Computed values

Crystal  Space group  Case  expt.  Theory  Remark  Result
LaSnPt2  No. 123  -  -  r2SCAN  -  density of states within about 0.2 eV of the Fermi level 0.439 states/eV per atom; shear modulus (Hill average) 21.74 GPa; Young's modulus (Hill average) 61.28 GPa; elastic constant C11 150.7 GPa; elastic constant C12 103.0 GPa; elastic constant C13 90.16 GPa
La2FeTiO6  Fm-3m  -  -  MACE-MPA-0 (machine-learned potential)  -  volume 12.5 Å³ per atom
Lu2FeCoC2  Pmmm  +2.4% biaxial strain in the (100) plane, other dimensions held  -  PET-OMat-S (machine-learned potential)  -  energy relative to the unstrained cell 17.02 meV/atom; mean in-plane stress, positive in tension 7.472 GPa
SrCaPt3O8  No. 160  -  -  PBE  -  formation energy -1.36 eV per atom
cubic perovskite CsPbBr3  -  [111] axis strained uniaxially by -1.6%  unstrained CsPbBr3 (Pnma): hole mass 0.26 m_e (angle-resolved photoelectron spectroscopy)  PBE  -  hole mass (harmonic mean over directions) 0.179 m_e; energy relative to the unstrained cell 0.424 meV/atom; uniaxial stress, positive in tension -0.196 GPa
Fe3N4  No. 227  constrained to the Fe3O4 lattice  -  AM05+U  -  net magnetic moment 0.34 μB per atom
Cd2MoSiO6  No. 225  -  -  r2SCAN  -  net magnetic moment 0.18 μB per atom
SiSe2  No. 72  +1.5% biaxial strain parallel to (100)  unstrained SiSe2 (Ibam): volume 28.25 Å³/atom (diffraction)  PBE+D3  -  volume 29.1 Å³ per atom
CuIn2  P-3m1  at 4 GPa  -  PBEsol  -  change in volume -5.512 %
VSiC2  P3m1  -  -  PBEsol  -  formation energy 0.01 eV per atom
ordered AlAs0.25P0.75  No. 215  -  -  r2SCAN  -  mean electron effective mass 0.30 electron masses
ZrSn3S8  -  nanosheet  -  PBE  -  calculated smallest direct gap 0.863 eV
RuCu2  No. 225  -  -  PBEsol  without LO-TO splitting  highest zone-center phonon frequency 229 cm⁻¹
Cs2SiF6  No. 225  -  highest zone-centre phonon 723 cm⁻¹ (powder, infrared absorption in Nujol mull)  PBEsol  without LO-TO splitting  highest zone-center phonon frequency 710 cm⁻¹
PbSiS4  No. 82  3 GPa  -  GLLB-SC  -  mean electron effective mass 0.40 electron masses
Fe3CoB4  No. 6  [010] axis strained uniaxially by -1.2%  -  PBEsol  -  longest distance from B to its first shell of neighbours 1.793 Å; mean transverse strain 0.463 %
Sr2MoWO8  No. 82  constrained to the Ba2MoWO8 lattice  -  PBE  -  mean distance to the nearest neighbour 1.962 Å; mean distance from the Sr site to its 8 nearest neighbours 2.785 Å
KNCO  No. 160  -  -  GLLB-SC  doubtful  hole mass (harmonic mean over directions) 3.356 m_e
CuInW2O8  P2  +1% uniaxial strain along [001]  unstrained CuInW2O8 (C2/c): volume 11.68 Å³/atom (diffraction)  PBEsol  -  volume 11.5 Å³ per atom
ordered GaTe0.5S0.5  No. 123  1 GPa  -  PBEsol  -  volume 20.9 Å³ per atom
MnFeCo3Ni3  No. 115  +1% biaxial strain parallel to (001)  -  SevenNet-0 (machine-learned potential)  -  volume 11.0 Å³ per atom
GaInO3  R3c  -  GaInO3 (P63/mmc): volume 11.42 Å³/atom (diffraction)  PET-OMat-S+D3(BJ) (machine-learned potential)  -  volume 11.3 Å³ per atom
MgO  Fm-3m  -  volume 9.28 Å³/atom (77 K, diffraction)  PBEsol  -  volume 9.4 Å³ per atom
ScIn2N3  No. 36  [001] axis strained uniaxially by -1%  -  r2SCAN  -  volume 15.2 Å³ per atom